DFT results

Calculations on a P-for-B substitution in LaRh$_3$B [Pm-3m] (1 in every 8 substituted) with RPBE (remark: doubtful: it includes the strain energy of another functional's geometry) yield an energy of substitution of -0.65 eV.

With SCAN, we obtain for a neutral Ba vacancy defect (site 1 of 3) in Ba$_5$SrO$_6$ [C2/m] (calculated in a cell of 24 atoms) a calculated largest E$_g$ near the Fermi energy of 2.933 eV and a calculated energy of the lowest unoccupied state relative to the highest occupied state of 0.000 eV.

With PBE, we obtain for a (010)-oriented silver sulphide surface [Cmcm] (film thickness 3.7 Å) a surface energy γ of 0.08 J m⁻².

With PBE, we obtain for an As-for-S substitution in a sheet of TlGaSSe (dopant: As, 25%) (remark: doubtful) a calculated largest E$_g$ near the Fermi energy of 0.815 eV.

Calculations on neutral antisite Pd on the Se sublattice (next to 2 Pd and 1 Pt) in PtPdSe$_4$ [P2/m] (24-atom cell, μ$_i$ = μ$_i$(pure element)) with rVV10 yield a formation energy E$_f$ of 0.64 eV.

Calculations on a (110)-oriented c-boron nitride surface (film thickness 10.2 Å) with PBE0@PBE yield a calculated min. direct gap of 5.335 eV. In experiments on BN (hexagonal layered, P63/mmc), the smallest direct gap is 6.36 eV (film, 300 K, photocurrent excitation spectroscopy).

With r2SCAN, we obtain for a sheet of TiSn$_2$S$_3$Se$_3$ (remark: doubtful) a VBM depth below vacuum of 6.25 eV.

Calculations on a neutral Al vacancy defect in fluorite-type platinum dialuminide [Fm-3m] (calculated in a cell of 48 atoms) with PBEsol yield a D(E) averaged from about 0.4 eV below to about 0.4 eV above E$_F$ of 0.382 states/eV per atom.

With PBEsol, we obtain for a neutral F vacancy in LiPF6 [R-3] (under +3% of biaxial strain in the (0001) plane (on the ordered crystal's own axes), 32-atom cell, from the pure elements) (remark: doubtful: it includes the strain energy of another functional's geometry) a formation energy E$_f$ of 5.12 eV.

Calculations on the (001) surface of CdAs [Pbca] (8.0 Å film) with PET-OMAD-S (machine-learned potential) yield a surface energy γ of 0.42 J m⁻².

With HSE06@PBE, we obtain for monoclinic KO$_3$Cl a calculated E$_{gap}$ of 7.21 eV. Measurements on it find a band gap of 8.0 eV (reflection and photoemission yield spectra).

With HSE06, we obtain for the (11-20) surface of wurtzite AlP [P63mc] (7.7 Å film) a VBM depth below vacuum of 6.36 eV.